Calculated properties

Crystal, Symmetry, System, expt., Method, Remark, Result
PtCoGeSi, P21, -, -, DFT-PBEsol, doubtful: it includes the strain energy of another functional's geometry, formation energy -0.34 eV/atom
V-Mn compound VMn, Pm-3m, "-3% equibiaxial strain in (001), other strain components zero", -, DFT-PBEsol, -, "density of states at the Fermi level 0.303 states/eV per atom; mean Fermi velocity 5.983 10⁵ m/s; energy relative to the unstrained cell 46.97 meV/atom; mean in-plane stress, positive in tension -23.00 GPa"
Ni-Ag compound NiAg7, Cmmm, -, -, PET-OMat-S (machine-learned potential), -, bulk modulus 99 GPa
LuAlGa2O6 (lutetium aluminum gallium oxide), Cm, -, -, DFT-PBEsol, -, volume 11.8 Å³/atom
Co3NiGe4 (cobalt nickel germanide), R3, lattice parameters set to Co3NiSi4 values, -, DFT-PBE, -, mean distance to the nearest neighbour 2.326 Å; mean distance from the Ge site to its 13 nearest neighbours 2.554 Å
TiSi3O8, C2/m, "(010) biaxial strain, ε = +2.25%", -, DFT-HSE06, -, calculated band gap 3.65 eV
GaBP2, P-4m2, -, -, DFT-r2SCAN, without LO-TO splitting, highest zone-center phonon frequency 680 cm-1
NbWO4, -, sheet, -, DFT-PBE, -, calculated band gap 0.00 eV
CrTaS4 (chromium tantalum sulfide), Cmmm, lattice parameters set to CrTaSe4 values, -, DFT-PBE, -, density of states within about 0.2 eV of the Fermi level 0.431 states/eV per atom; spin polarisation near the Fermi level 74.25 %; largest spin moment on one atom 2.817 μB
HfTa3C4 (hafnium tantalum carbide), C2/m, -, -, PET-OMat-S (machine-learned potential), -, formation energy -0.76 eV/atom
galena (PbS), Fm-3m, -, "volume = 26.06 Å³/atom (250 K, diffraction)", DFT-r2SCAN, -, volume 26.7 Å³/atom
ordered Ge0.75Si0.25, P-6m2, "+3% [0001] uniaxial strain, lateral dimensions fixed", -, GFN1-xTB (tight binding), -, "energy relative to the unstrained cell 8.339 meV/atom; uniaxial stress, positive in tension 3.616 GPa"